Simulation summary

crystal  space group  method  remark  result  expt.
orthorhombic Gd₆MgCoCu  Immm  r2SCAN  -  largest atomic moment 7.32 μB; magnetisation 2.20 T; size of the spin polarisation at Fermi level 8 %  -
Nd2NiRuO6  P21/c  r²SCAN+U  4f moments left out  largest atomic moment 1.66 μB; magnetisation 0.00 T; lead of parallel spins over the best other order -19 meV per magnetic atom  -
SrFeSiO4  I-4  r²SCAN+rVV10  -  largest atomic moment 3.23 μB; magnetisation 0.00 T; lead of parallel spins over the best other order -3.1 meV per magnetic atom  -
hexagonal TiTaP  P-62m  r2SCAN  -  largest atomic moment 0.30 μB; magnetisation 0.13 T; size of the spin polarisation at Fermi level 13 %; lead of parallel spins over the best other order 4.1 meV per magnetic atom  -
SrEuRu4Ge4  P4/mmm  r2SCAN  -  largest atomic moment 6.74 μB; magnetisation 0.00 T; size of the spin polarisation at Fermi level 0.0 %; lead of parallel spins over the best other order 0.0 meV per magnetic atom  -
monoclinic NaMn₄O₈  P2  r²SCAN+U  the magnetic order is undecided  largest atomic moment 3.26 μB; magnetisation 0.00 T; lead of parallel spins over the best other order -1 meV per magnetic atom  -
orthorhombic CaMoO₃  Pnma  r²SCAN+U  -  largest atomic moment 1.05 μB; magnetisation 0.00 T; lead of parallel spins over the best other order -39 meV per magnetic atom  -
V2InN  P63/mmc  r2SCAN  -  largest atomic moment 1.08 μB; magnetisation 0.00 T; size of the spin polarisation at Fermi level 0.0 %; lead of parallel spins over the best other order -68 meV per magnetic atom  -
O  C2/m  r²SCAN+D4  -  largest atomic moment 0.55 μB; magnetisation 0.00 T; lead of parallel spins over the best other order -21 meV per magnetic atom  -
monoclinic BiFeO₃  P2/c  r2SCAN  -  largest atomic moment 3.51 μB; magnetisation 0.00 T; lead of parallel spins over the best other order -343 meV per magnetic atom  BiFeO3 (perovskite, R3c): ordered moment 3.7 μB (for Fe, neutron diffraction); BiFeO3 (rhombohedral perovskite): saturation magnetisation 0.00616 T (weak ferromagnetism of antiferromagnet, polycrystalline film on glass)
orthorhombic LuMn₄Si₂  Cmmm  r2SCAN  -  largest atomic moment 3.36 μB; magnetisation 0.00 T; size of the spin polarisation at Fermi level 0.0 %  -
triclinic La₂CrTcO₈  P-1  r2SCAN  -  largest atomic moment 1.99 μB; magnetisation 0.00 T; lead of parallel spins over the best other order -60 meV per magnetic atom  -
tetragonal Cs₂FeAuCl₆  I4/mmm  r²SCAN+U+rVV10  -  largest atomic moment 3.91 μB; magnetisation 0.00 T; lead of parallel spins over the best other order -115 meV per magnetic atom  -
orthorhombic Ni₃O₄  Cmmm  r²SCAN+U  -  largest atomic moment 1.66 μB; magnetisation 0.00 T; lead of parallel spins over the best other order -105 meV per magnetic atom  -
tetragonal MoPt₂Al₇  P4mm  r2SCAN  -  largest atomic moment 0.75 μB; magnetisation 0.00 T; size of the spin polarisation at Fermi level 0.0 %; lead of parallel spins over the best other order -4 meV per magnetic atom  -
monoclinic MnO₂  C2/m  r²SCAN+U  -  largest atomic moment 2.71 μB; magnetisation 0.37 T; lead of parallel spins over the best other order -12 meV per magnetic atom  MnO2 (rutile, P42/mnm): ordered moment 2.34 μB (for Mn, neutron scattering)
tetragonal MnFeF₄  I4₁md  r²SCAN+U+rVV10  -  largest atomic moment 4.21 μB; magnetisation 0.00 T; lead of parallel spins over the best other order -22 meV per magnetic atom  -
MnBrF2  P4/mmm  r²SCAN+U  -  largest atomic moment 3.60 μB; magnetisation 0.60 T; size of the spin polarisation at Fermi level 100 %; lead of parallel spins over the best other order 57 meV per magnetic atom  -
rhombohedral Gd₂Co₆Ni₁₁  R-3m  PBE  -  largest atomic moment 7.05 μB; magnetisation 0.01 T; size of the spin polarisation at Fermi level 60 %; lead of parallel spins over the best other order -8 meV per magnetic atom  -
monoclinic LiCrVO₄  P2/m  r²SCAN+U  -  largest atomic moment 2.37 μB; magnetisation 0.00 T; lead of parallel spins over the best other order -8.5 meV per magnetic atom  -
CsKCoO3  Aem2  r²SCAN+U  -  largest atomic moment 2.84 μB; magnetisation 0.00 T; lead of parallel spins over the best other order -265 meV per magnetic atom  -
tetragonal Sr₃Mn₂O₇  I4/mmm  r2SCAN  -  largest atomic moment 2.41 μB; magnetisation 0.00 T; lead of parallel spins over the best other order -80 meV per magnetic atom  -
orthorhombic Rb₂CoSe₂  Ibam  r²SCAN+rVV10  -  largest atomic moment 2.30 μB; magnetisation 0.00 T; lead of parallel spins over the best other order -100 meV per magnetic atom  -
rhombohedral Fe₄Pt  R-3m  r2SCAN  -  largest atomic moment 3.05 μB; magnetisation 2.22 T; size of the spin polarisation at Fermi level 46 %; lead of parallel spins over the best other order 108 meV per magnetic atom  -
triclinic Li₃Cr₂O₅  P1  r²SCAN+U  the magnetic order is undecided  largest atomic moment 2.31 μB; magnetisation 0.00 T; lead of parallel spins over the best other order -1 meV per magnetic atom  -
orthorhombic GdIr₄B  Cmmm  r2SCAN  -  largest atomic moment 7.02 μB; magnetisation 0.88 T; size of the spin polarisation at Fermi level 7 %; lead of parallel spins over the best other order 6 meV per magnetic atom  -
triclinic CoOsF₆  P-1  r²SCAN+U  -  largest atomic moment 2.63 μB; magnetisation 0.00 T; lead of parallel spins over the best other order -9 meV per magnetic atom  -
tetragonal USbN  P4/nmm  r²SCAN+rVV10  the magnetic order is undecided  largest atomic moment 1.57 μB; magnetisation 0.00 T; size of the spin polarisation at Fermi level 0.0 %; lead of parallel spins over the best other order -4 meV per magnetic atom  -
tetragonal Ba₂MnSbO₆  I4/mmm  PBE  -  largest atomic moment 3.15 μB; magnetisation 0.34 T; size of the spin polarisation at Fermi level 100 %; lead of parallel spins over the best other order 12.3 meV per magnetic atom  -
monoclinic Ti₅Te₆  C2/m  r²SCAN+D4  -  largest atomic moment 1.33 μB; magnetisation 0.08 T; size of the spin polarisation at Fermi level 39 %; lead of parallel spins over the best other order -48 meV per magnetic atom  -
orthorhombic WReF₈  Cmmm  r²SCAN+U  -  largest atomic moment 1.34 μB; magnetisation 0.00 T; lead of parallel spins over the best other order -107 meV per magnetic atom  -
Fe2CoPdN  Pmma  r2SCAN  -  largest atomic moment 2.84 μB; magnetisation 1.61 T; size of the spin polarisation at Fermi level 72 %; lead of parallel spins over the best other order 85 meV per magnetic atom  -